Simulation summary

When orthorhombic In$_2$TeS (space group Fmmm, orthorhombic) (under uniaxial strain of +1.6% in the [001] direction, other dimensions fixed) is calculated with r2SCAN, the average nearest-neighbor distance ⟨d$_{NN}$⟩ is 2.830 angstrom, the d$_{min}$(S–first shell) is 2.507 angstrom and the distance from S to its farthest first-shell neighbor is 2.507 angstrom.
When an ultrathin sheet of CrGeTe$_3$ (+1.2% in-plane biaxial strain) is calculated with LDA, the valence band maximum below the vacuum level is 5.25 eV.
We ran PBE on CoMoSi2 (space group P4/mmm) and found that its formation energy per atom is -0.27 eV atom⁻¹.
When Ba2ZrPbO6 (space group Fm-3m) is calculated with optB88-vdW, the average electron effective mass is 0.37 m₀.
When monoclinic NbOBr$_3$ (space group C2/m, monoclinic) is calculated with r2SCAN+D3(BJ), the density is 4.689 g/cm³, the average nearest-neighbor distance ⟨d$_{NN}$⟩ is 2.344 angstrom, the lattice constant a is 16.28 angstrom, the cell parameter along the b axis is 3.707 angstrom, the cell parameter along the c axis is 9.335 angstrom and the lattice angle β of the conventional cell is 118.7 deg.
We ran rSCAN on ScInSi2O7 (space group C2) (+3% uniaxial strain along [010], other dimensions held) and found that its theoretical lowest direct bandgap is 3.770 eV.
We ran PET-MAD-S 1.6 (machine-learned potential) on orthorhombic LaGaO$_3$ (space group Imma, orthorhombic) ((010) biaxial strain, ε = +0.75%) and found that its strain energy E$_s$ is 1.332 meV/atom and its average in-plane normal stress (+ tensile, − compressive) is 2.366 GPa.
When tetragonal La$_2$ScAlO$_6$ (space group I4/m, tetragonal) ((001) biaxial strain, ε = -0.8%) is calculated with PBEsol, the lattice strain Δd/d$_0$ of the (001) planes is 0.531 %.
When TiSiO4 (space group P2) (+3.6% biaxial strain in the (001) plane) is calculated with PBE (remark: doubtful), the average electron effective mass is 7.52 m₀.
We ran PBE on an ultrathin sheet of GeS (remark: doubtful) and found that its cell parameter along the b axis is 4.521 angstrom.
We ran PBE on ScCrC2 (space group Cmcm) and found that its formation energy per atom is -0.35 eV atom⁻¹.
When hexagonal HfS$_2$ (space group P6$_3$mc, hexagonal) is calculated with PBE (remark: doubtful: it includes the strain energy of another functional's geometry), the ΔE vs. 1T structure is 0.130 meV/atom.
When SnGeTe2 (space group R-3m) (+2% uniaxial strain along [11-20], other dimensions held) is calculated with LDA (remark: doubtful: the gap is so narrow that the bands may be crossed or inverted), the theoretical lowest direct bandgap is 0.205 eV.
We ran CHGNet 0.3.0 (machine-learned potential) on rhombohedral Zn$_2$SeTe (space group R3m, rhombohedral) and found that its cell volume per atom is 26.6 Å3/atom.
We ran HSE06 on NaCl-type NaBr (6 GPa) and found that its theoretical band gap E$_g$ is 5.96 eV. As measured, NaBr (Fm-3m) at ambient pressure has a band gap of 7.7 eV (single crystal).
We ran PBEsol on CsCl-type AlRu (same cell size and shape as TiRu) and found that its mean density of states in a window of roughly ±0.2 eV centred on E$_F$ is 0.874 states/eV per atom, its average band velocity magnitude at E$_F$ is 5.137 10⁵ m/s, its Hill-averaged shear modulus G$_H$ is 92.85 GPa, its polycrystalline Young's modulus (Hill) is 233.8 GPa, its elastic constant C$_{11}$ is 260.6 GPa and its elastic constant C$_{12}$ is 112.5 GPa. Experiment gives unstrained AlRu (Pm-3m) a shear modulus of 106 GPa (polycrystal, experimental column of Table 8) and a Young's modulus of 267 GPa.